DFT results

compound	symmetry	system	method	remark	result	experiment
Sr2CaPuO6 (strontium calcium plutonium oxide)	#14	-	r2SCAN	-	abs(m_spin) on Pu (SOC) 0.02 Bohr magnetons; total spin moment (SOC included) 0.01 μB per formula unit	-
a-As0.12Sb0.25Se0.51S0.12	-	-	r2SCAN with HSE06's shift	-	calculated Tauc gap 1.531 eV; refractive index at a wavelength of 1550 nm 2.956	-
Ti4PdPt	P4/mmm	-	r2SCAN	-	principal EFG component Vzz at the Pt site -23.6 ×10²¹ V/m²; asymmetry parameter of the electric field gradient at Pt 0.00	-
SrCaNF	R3m	F on N's site, in the growth that favours it most	r2SCAN with HSE06 band edges	-	formation energy with the Fermi level at midgap 0.16 eV	-
AgZnGaTe3 (silver zinc gallium telluride)	#8	-	r2SCAN+rVV10	-	1D u_rms(Ag) at 298 K 0.166 Å; 1D u_rms(Zn) at 298 K 0.136 Å; 1D u_rms(Ga) at 298 K 0.120 Å; 1D u_rms(Te) at 298 K 0.120 Å	-
Zr6FeZn5	Immm	-	r2SCAN + SOC	-	magnetocrystalline anisotropy constant 0.063 MJ/m³; magnetocrystalline energy 0.085 meV per magnetic atom	-
K2Li2PuSe4 (potassium lithium plutonium selenide)	#12	-	r2SCAN+rVV10	-	calculated minimum vertical gap between the valence and conduction bands 0.80 eV	-
Hf-Cu-Au compound HfCu2Au2	#166	197Au Mössbauer spectrum	r2SCAN	-	Au quadrupole splitting 0.48 mm/s; principal EFG component Vzz at the Au site 4.56 ×10²¹ V/m²; asymmetry parameter of the electric field gradient at Au 0.00	-
Li2O	Fm-3m	-	LAK	-	stiffness matrix element C44 62.4 GPa; stiffness matrix element C66 62.4 GPa	C44 = 59 GPa (300 K, inelastic neutron scattering)
Sc-Pt-Au-In compound Sc3Pt2AuIn3	#189	197Au Mössbauer spectrum	r2SCAN	-	Au quadrupole splitting 2.44 mm/s; principal EFG component Vzz at the Au site 23.0 ×10²¹ V/m²; asymmetry parameter of the electric field gradient at Au 0.00	-
LaScGe2O7	#5	-	r2SCAN	-	u_rms(La) along a at 298 K 0.071 Å; √⟨u_b²⟩ of La at 298 K 0.072 Å; square root of the c-axis mean-square displacement (MSD) of La at 298 K 0.098 Å; u_rms(Sc) along a at 298 K 0.065 Å; √⟨u_b²⟩ of Sc at 298 K 0.072 Å; square root of the c-axis mean-square displacement (MSD) of Sc at 298 K 0.074 Å	-
α-zinc pyrovanadate	-	Al incorporated on the Zn sublattice, at the defect's most favorable μ limit	r2SCAN with HSE06 band edges	further charges may be stable	formation energy with the Fermi level at midgap -0.40 eV	-
La7P5S	#63	-	r2SCAN+rVV10	-	enthalpy of formation -1.74 eV/atom	-
AgCuCdSnSe4	#82	-	HSE06 + SOC	-	undoped Seebeck coefficient at 300 K in the density-of-states scattering model -943 μV K⁻¹; undoped Seebeck coefficient at 600 K in the density-of-states scattering model -465 μV K⁻¹; undoped Seebeck coefficient at 900 K in the density-of-states scattering model -300 μV K⁻¹	-
BaLaZnRuO6	I-4	-	r2SCAN + SOC	-	orbital moment per Ru atom for M ∥ [1 −0.79 0] -0.013 Bohr magnetons; orbital moment per Ru atom for M ∥ [0.79 1 0] -0.012 Bohr magnetons	-
EuFe2Si2 (europium iron silicide)	#139	-	r2SCAN+U	-	Curie-Weiss temperature θCW 49 K	-
Zn0.75Mn0.25Se	#216	random alloy	HSE06	-	calculated energy gap 2.51 eV	-
Ba-Au-In-Ga compound Ba2AuIn4Ga3	#115	-	r2SCAN	-	principal EFG component Vzz at the Au site -10.8 ×10²¹ V/m²; asymmetry parameter of the electric field gradient at Au 0.00	-
Fe-Rh-Ir compound FeRh4Ir4	#139	193Ir Mössbauer spectrum	r2SCAN	-	Ir quadrupole splitting -0.70 mm/s; principal EFG component Vzz at the Ir site -4.50 ×10²¹ V/m²; asymmetry parameter of the electric field gradient at Ir 0.29	-
CuGaBrCl3	#1	-	r2SCAN+rVV10	-	1D u_rms(Cu) at 0 K 0.063 Å; 1D u_rms(Ga) at 0 K 0.049 Å; 1D u_rms(Br) at 0 K 0.053 Å; 1D u_rms(Cl) at 0 K 0.064 Å	-
Cs2LiNpCl6 (cesium lithium neptunium chloride)	#225	-	r2SCAN+rVV10	-	shortest Li–Cl bond length 2.55 Å; shortest Np–Cl bond length 2.72 Å; shortest Cs–Cl bond length 3.73 Å	-
Ni2PtCu	I4/mmm	-	r2SCAN + SOC	-	m_orb(Pt) for M ∥ c 0.076 Bohr magnetons; μ_orb of Ni (spins ∥ a) 0.007 Bohr magnetons	-
orthorhombic barium fluoride	#62	Cl incorporated on the F sublattice, 4c position, (x, y, z) = (0.47, 0.25, 0.83), growth chemical potentials minimizing the defect's E_form	r2SCAN with HSE06 band edges	-	formation energy with the Fermi level at midgap 0.72 eV	-
Cs2Rb4Au2O (cesium rubidium gold oxide)	#139	197Au Mössbauer spectrum	r2SCAN	-	Au quadrupole splitting -0.69 mm/s; principal EFG component Vzz at the Au site -6.47 ×10²¹ V/m²; asymmetry parameter of the electric field gradient at Au 0.00	-
La4SiO8	#62	holes	r2SCAN + SOC	-	peak τ-scaled power factor σS²/τ at 300 K 12 ×10¹⁰ W/(m K² s); peak τ-scaled power factor σS²/τ at 600 K 17 ×10¹⁰ W/(m K² s); peak τ-scaled power factor σS²/τ at 900 K 17 ×10¹⁰ W/(m K² s)	-
Ca-Co-Zn compound CaCo4Zn8	#139	-	r2SCAN + SOC	-	m_orb(Ca) for M ∥ c -0.002 Bohr magnetons; μ_orb of Ca (spins ∥ a) -0.002 Bohr magnetons	-
HfFePt2	P4/mmm	-	r2SCAN	-	principal EFG component Vzz at the Hf site -4.73 ×10²¹ V/m²; size of the Hf NMR quadrupolar coupling CQ 385 MHz; highest ν_NQR(Hf) 82.6 MHz	-
Ni-Ir-Sn compound Ni2IrSn	#123	-	r2SCAN	-	size of the Ir NMR quadrupolar coupling CQ 343 MHz; highest ν_NQR(Ir) 172 MHz	-
Ba3ZnON2	#123	antisite O on the N sublattice, at the defect's most favorable μ limit	r2SCAN with HSE06 band edges	further charges may be stable	formation energy with the Fermi level at midgap 0.24 eV	-
Sc2ZrTiO	P4/mmm	-	r2SCAN + SOC	-	m_orb(Zr) for M ∥ c -0.012 Bohr magnetons; m_orb(Ti) for M ∥ c -0.020 Bohr magnetons; μ_orb of Ti (spins ∥ a) -0.015 Bohr magnetons	-
scheelite-type potassium pertechnetate	-	300 K	r2SCAN	-	median phonon MFP for thermal transport 5.9 nm; κ-weighted median phonon speed 1.7 km s⁻¹	-
LaCo2GeP	I4mm	-	r2SCAN + SOC	-	magnetocrystalline energy -0.28 meV per magnetic atom	-